According to PBE, ordered Hg₀.₅Zn₀.₅F₂ (I4₁/amd, tetragonal) (remark: doubtful) has a hole mass (harmonic mean over directions) of 3.061 m_e. At the PBE level, InGa₄AlN₆ (P3m1, trigonal) shows a hole mass (harmonic mean over directions) of 0.576 m_e. At the PBEsol level, In2GeSiO7 (Cm) (remark: doubtful) shows a hole mass (harmonic mean over directions) of 2.223 m_e. According to r2SCAN, InGaO₃ (Cm, monoclinic) (-1% strain applied along the [010] axis) has a hole mass (harmonic mean over directions) of 1.737 m_e. At the optB86b-vdW level, ordered In₀.₂₅Ga₀.₂₅Al₀.₅N (P3m1, trigonal) (under biaxial strain of +2% in the (112̄0) plane) shows a hole mass (harmonic mean over directions) of 0.693 m_e. According to PBE, BeCd₂S₂Se (P3m1, trigonal) has a hole mass (harmonic mean over directions) of 0.355 m_e, a shear modulus (Hill average) of 20.99 GPa, a Young's modulus (Hill average) of 56.13 GPa, an elastic constant C11 of 82.04 GPa and an elastic constant C12 of 39.84 GPa. According to PBEsol+SOC, WMoS4 (P-6m2) (+2.4% biaxial strain in the (0001) plane, other dimensions held) has a hole mass (harmonic mean over directions) of 0.612 m_e. When unstrained GeS (orthorhombic layered, Pnma) is measured, the hole mass is 1.59 m_e (along b, 77 K, ARPES). According to rev-vdW-DF2, orthorhombic germanium monosulfide (Pnma, orthorhombic) (-1% strain applied along the [001] axis) (remark: doubtful: the k-points may have missed a band edge, or a crossing of bands) has a hole mass (harmonic mean over directions) of 0.469 m_e. At the PBEsol level, YInF₆ (P4/mmm, tetragonal) (remark: doubtful) shows a hole mass (harmonic mean over directions) of 3.382 m_e. According to r2SCAN, ordered Sb₂Se₀.₅S₂.₅ (P2₁/m, monoclinic) has a hole mass (harmonic mean over directions) of 1.044 m_e. At the r2SCAN level, CdSiO₃ (cadmium metasilicate) (R32, rhombohedral) shows a hole mass (harmonic mean over directions) of 1.300 m_e. At the PBEsol level, Al5P3As2 (Cm) shows a hole mass (harmonic mean over directions) of 0.304 m_e.